Computed values

hexagonal MgCN2 (P6_3/mmc); PBEsol (remark: without LO-TO splitting); highest Γ-point phonon frequency 2256 cm-1
cubic Rh4TiHf3Sb4 (P-43m); r2SCAN (remark: without LO-TO splitting); highest Γ-point phonon frequency 236 cm-1
TiS2 (P42/mnm), at 6 GPa; vdW-DF3-opt2 (remark: without LO-TO splitting); highest Γ-point phonon frequency 435 cm-1
MgHg4S4Se (R3m), +0.8% biaxial strain in the (0001) plane; CHGNet 0.3.0 (machine-learned potential) (remark: without LO-TO splitting); highest Γ-point phonon frequency 301 cm-1
tetragonal Ga2Mn2YC (P4/mmm), -3% [100] uniaxial strain; MACE-MPA-0 (machine-learned potential) (remark: without LO-TO splitting); highest Γ-point phonon frequency 543 cm-1
cubic InTe (Fm-3m); r2SCAN (remark: without LO-TO splitting); highest Γ-point phonon frequency 82 cm-1
Ta7Cr (Cmmm); r2SCAN (remark: without LO-TO splitting); highest Γ-point phonon frequency 216 cm-1
monoclinic PdCuBa4O6 (C2/m); PET-OMat-S (machine-learned potential) (remark: without LO-TO splitting); highest Γ-point phonon frequency 454 cm-1
tetragonal BiCa4Te2Br (I4/mmm), external pressure of 1 GPa; MACE-MPA-0 (machine-learned potential) (remark: without LO-TO splitting); highest Γ-point phonon frequency 177 cm-1
tetragonal IrCrTa2 (P4/mmm), external pressure of 8 GPa; MACE-MPA-0 (machine-learned potential) (remark: without LO-TO splitting); highest Γ-point phonon frequency 209 cm-1
HfTi2SnC4 (P3m1); SevenNet-0 (machine-learned potential) (remark: without LO-TO splitting); highest Γ-point phonon frequency 604 cm-1
SnGeSi4 (I-4m2), +3.6% shear strain between [110] and [001]; PBEsol (remark: without LO-TO splitting); highest Γ-point phonon frequency 463 cm-1
CdI2-type SiS2 (P-3m1), +3% (0001) biaxial strain; BEEF-vdW (remark: without LO-TO splitting); highest Γ-point phonon frequency 530 cm-1; vs experimental value: unstrained SiS2 (bulk chain structure of edge-sharing tetrahedra, Ibam): highest zone-centre phonon 630 cm⁻¹ (Raman)
Ti2AlN (P63/mmc), -0.5% biaxial strain in the (0001) plane; CHGNet 0.3.0 (machine-learned potential) (remark: without LO-TO splitting); highest Γ-point phonon frequency 554 cm-1
triclinic Cu2BaGeS3Se (P1), -2% (100) biaxial strain; PET-OMat-S (machine-learned potential) (remark: doubtful: the cells may differ in a second way, such as a distortion that only some of them made, so their differences needn't come from the stated change; without LO-TO splitting); highest Γ-point phonon frequency 361 cm-1
SnPb2SSe2 (P-3m1); PBEsol (remark: without LO-TO splitting); highest Γ-point phonon frequency 202 cm-1
tetragonal HgBeGe2As4 (I-42m); r2SCAN (remark: without LO-TO splitting); highest Γ-point phonon frequency 504 cm-1
YRe2Ga2C (P4/mmm); MACE-MPA-0 (machine-learned potential) (remark: without LO-TO splitting); highest Γ-point phonon frequency 465 cm-1
orthorhombic MoSnGe2 (Pmc2_1); HSE06 (remark: without LO-TO splitting); highest Γ-point phonon frequency 285 cm-1
orthorhombic ZrGe (Cmcm); PBEsol (remark: without LO-TO splitting); highest Γ-point phonon frequency 254 cm-1
orthorhombic Pt2YLa (Amm2), +1.6% biaxial (001) strain at constant perpendicular cell length; HSE06 (remark: without LO-TO splitting); highest Γ-point phonon frequency 146 cm-1
RbF2 (I4/mmm), on the lattice of CsF2; PBEsol (remark: without LO-TO splitting); highest Γ-point phonon frequency 431 cm-1
monoclinic GaCl (C2/m), shear strain of +3.6% between the [100] and [010] directions; optPBE-vdW (remark: without LO-TO splitting); highest Γ-point phonon frequency 298 cm-1
rhombohedral SiCl3 (R-3), external pressure of 2 GPa; optPBE-vdW (remark: without LO-TO splitting); highest Γ-point phonon frequency 609 cm-1
tetragonal HgRuMo (I4mm), keeping the MoRuAu lattice; PET-OMAD-S (machine-learned potential) (remark: without LO-TO splitting); highest Γ-point phonon frequency 226 cm-1
cubic Cu2O (Fm-3m); optB88-vdW (remark: without LO-TO splitting); highest Γ-point phonon frequency 83 cm-1; vs experimental value: Cu2O (cuprite, Pn-3m): highest zone-centre phonon 605 cm⁻¹ (single crystal, infrared reflectance with Kramers-Kronig transformation)
tetragonal Pt5TiP (P4/mmm); MACE-MPA-0 (machine-learned potential) (remark: without LO-TO splitting); highest Γ-point phonon frequency 314 cm-1
rhombohedral BiAs3S2Te4 (R3m); rVV10 (remark: without LO-TO splitting); highest Γ-point phonon frequency 220 cm-1
cubic BiTe (Fm-3m), keeping the InTe lattice; LDA (remark: without LO-TO splitting); highest Γ-point phonon frequency 142 cm-1; vs experimental value: BiTe (P-3m1): highest zone-centre phonon 128 cm⁻¹ (film, Raman at room temperature)
RbCa2BO3Br2 (R32); SevenNet-l3i5 (machine-learned potential) (remark: without LO-TO splitting); highest Γ-point phonon frequency 1173 cm-1
rhombohedral Se4O9 (R-3), -3% biaxial (0001) strain at constant perpendicular cell length; MACE-MPA-0+D3(BJ) (machine-learned potential) (remark: without LO-TO splitting); highest Γ-point phonon frequency 720 cm-1
tetragonal GaB2N2P (I-4m2), +1.2% (001) biaxial strain; PET-OMat-S (machine-learned potential) (remark: without LO-TO splitting); highest Γ-point phonon frequency 875 cm-1